First-principles data

At the GGA-PBEsol level, indium aluminum phosphide (In2AlP3) in No. 156 shows a volume of 23.7 Å³/atom.

According to RPBE, SiC (silicon carbide) in No. 187 has a density of states within about 0.2 eV of the Fermi level of 0.290 states/eV per atom and a mean Fermi velocity of 10.82 10⁵ m/s.

At the GGA-PBE level, B6P in R-3m (at 6 GPa) shows a change in volume of -2.835 %.

According to r²SCAN, rock-salt tin antimonide in No. 225 has an elastic constant C44 of 20.58 GPa, a Poisson's ratio (Hill average) of 0.274, a longitudinal speed of sound in a polycrystal of 3.770 km/s, a transverse speed of sound in a polycrystal of 2.102 km/s and an elastic Debye temperature of 227.0 K. Experiment gives SnSb (rhombohedral, incommensurately modulated superlattice, R-3m) a Debye temperature of 208 K (calorimetric, specific heat).

According to r²SCAN, Si4C3Ge in Amm2 has a volume of 12.6 Å³/atom.

At the PBE+D3 level, In2PSb in No. 160 shows a formation energy of -0.16 eV/atom.

At the GGA-PBE level, bismuth tantalum carbide (BiTaC2) in No. 156 shows a volume of 18.3 Å³/atom.

According to optB88-vdW, δ′-NbN in P63/mmc (-1% uniaxial strain along [0001]) has a volume of 10.7 Å³/atom. Experimentally, unstrained NbN (P63/mmc) has a volume of 10.55 Å³/atom (diffraction).

At the vdW-DF2 level, InB7N8 in No. 38 shows a volume of 10.9 Å³/atom.

According to PBE0, barium titanium tin oxide (Ba2TiSnO6) in No. 225 has a calculated smallest direct gap of 5.359 eV.

According to r²SCAN, barium aluminum germanide (BaAlGe) in No. 187 ((0001) biaxial strain, ε = +0.75%) has a density of states within about 0.2 eV of the Fermi level of 0.481 states/eV per atom, a mean Fermi velocity of 4.884 10⁵ m/s, an energy relative to the unstrained cell of 1.108 meV/atom and a mean in-plane stress, positive in tension of 0.905 GPa.

At the PBE+U level, cobalt nickel tungsten oxide (CoNiW2O8) in No. 12 shows a lattice constant a of 9.777 Å, a lattice constant b of 8.911 Å, a lattice constant c of 7.900 Å and a β of the conventional cell of 114.3 °.

According to PET-OMat-S (machine-learned potential), an atomically thin sheet of GeSb2Te4 (GST124) has a lowest optical phonon at the zone centre (negative if imaginary) of 24.51 cm⁻¹.

According to GGA-PBE, the Ag-Sn compound AgSn2 in No. 191 (external pressure of 2 GPa) has a change in volume of -3.433 %.

At the r²SCAN level, Si4GeC2Sn in Pm (Pm order with 71% unlike pairs) shows a calculated band gap of 0.00 eV.

According to PW91, Hf2SiGe in No. 47 (remark: doubtful) has a mean Fermi velocity of 4.465 10⁵ m/s.

According to WC, strontium hafnium tin oxide (Sr2HfSnO6) in No. 87 (+2% [110] uniaxial strain) has a calculated band gap of 4.32 eV.

At the GGA-PBE level, NbC in P63/mmc shows a lattice constant a of 3.705 Å, a lattice constant c of 4.442 Å, a density of 6.596 g/cm³ and a mean distance to the nearest neighbour of 2.139 Å. In experiments on NbC (Fm-3m), the density is 7.788 g/cm³.

At the GGA-PBE level, Pt2GeSi in Pmn21 shows a volume of 16.1 Å³/atom.

At the GGA-PBE level, SnSiO4 in No. 4 shows a mean electron effective mass of 0.83 m_e.

According to GGA-PBEsol, GaAl7As4Sb4 in No. 8 ((100) biaxial strain, ε = +3%) (remark: doubtful: the gap is so narrow that the bands may be inverted) has a hole mass (harmonic mean over directions) of 0.140 m_e.

At the LDA level, rhombohedral germanium monoselenide (remark: without LO-TO splitting) shows a highest zone-center phonon frequency of 125 cm-1. Experimentally, GeSe (gamma, hexagonal layered, P63mc) has a highest zone-centre phonon of 269 cm⁻¹ (Raman spectroscopy).

At the GGA-PBE level, Si2GeC in P63mc (+3% biaxial strain in the (0001) plane) shows a density of states at the Fermi level of 0.166 states/eV per atom, an energy relative to the unstrained cell of 16.00 meV/atom and a mean in-plane stress, positive in tension of 5.679 GPa.

According to rSCAN, 2H-BaMnO3 in P63/mmc (remark: not the ground state; doubtful: it includes the strain energy of another functional's geometry) has a formation energy of -2.58 eV/atom.

According to GGA-PBEsol, lanthanum yttrium nitride (LaY3N4) in No. 65 ((001) biaxial strain, ε = +1%) has a volume of 15.5 Å³/atom.

According to PET-OMat-S+D3(BJ) (machine-learned potential), cadmium mercury chloride (CdHgCl4) in No. 115 has a volume of 26.3 Å³/atom.

At the GGA-PBEsol level, GeSiO4 in No. 4 (+1.5% [100] uniaxial strain) shows a calculated band gap of 4.40 eV.

At the MACE-MPA-0 (machine-learned potential) level, yttrium aluminum oxide (YAl3O6) in No. 146 (uniaxial strain ∥ [0001]: -3.6%, transverse dimensions constant) (remark: without LO-TO splitting) shows a highest zone-center phonon frequency of 774 cm-1.

At the GGA-PBEsol level, GeSn7 in No. 215 shows a volume of 33.1 Å³/atom.

At the GGA-PBEsol level, gallium aluminum nitride (GaAlN2) in No. 156 (+1% [0001] uniaxial strain) shows an energy relative to the unstrained cell of 1.134 meV/atom and a uniaxial stress, positive in tension of 3.442 GPa.

According to GGA-PBE, TbMnSi2 in Pnma has a volume of 16.8 Å³/atom.

According to LDA, ZrS in P4/nmm (-2.25% biaxial strain in the (001) plane, other dimensions held) has a mean distance to the nearest neighbour of 2.538 Å, a shortest distance from Zr to its first shell of neighbours of 2.538 Å and a longest distance from Zr to its first shell of neighbours of 2.721 Å.